When K<sub>3</sub>As (potassium arsenide) (Fm-3m) (+2% biaxial strain in the (110) plane) is calculated with DFT (PBEsol), the average volume per atom is 33.4 Å3/atom. When unstrained K3As (P63/mmc) is measured, the volume is 36.99 Å³/atom (diffraction).
When MgZnTe<sub>2</sub> (magnesium zinc telluride) (R3m) (at 0.5 GPa) is calculated with PET-MAD-S 1.6 (machine-learned potential), the average volume per atom is 30.6 Å3/atom.
When Ta<sub>2</sub>VC<sub>3</sub> (tantalum vanadium carbide) (Immm) is calculated with DFT (PBE), the average volume per atom is 10.6 Å3/atom.
When the Pt-Pb compound PtPb (P6<sub>3</sub>/mmc) is calculated with MACE-MPA-0 (machine-learned potential), the average volume per atom is 23.0 Å3/atom. Experiment gives it a volume of 21.49 Å³/atom (diffraction).
When NbTa<sub>3</sub>Li<sub>2</sub>Ag<sub>2</sub>O<sub>12</sub> (R3) (-1.6% biaxial strain in the (0001) plane) is calculated with DFT (PBEsol), the average volume per atom is 11.2 Å3/atom.
When NbWCo4 (F-43m) (-3% uniaxial strain along [001]) is calculated with DFT (PBEsol), the average volume per atom is 11.8 Å3/atom.
When SnSb2Te4 (I-4m2) (at 4 GPa) is calculated with DFT-LDA, the average volume per atom is 29.9 Å3/atom. In the lab, SnSb2Te4 (R-3m) at ambient pressure shows a volume of 31.94 Å³/atom (diffraction).
We ran DFT (PBEsol) on OsNi<sub>2</sub>Si (osmium nickel silicide) (Fm-3m) and found that its average volume per atom is 11.7 Å3/atom.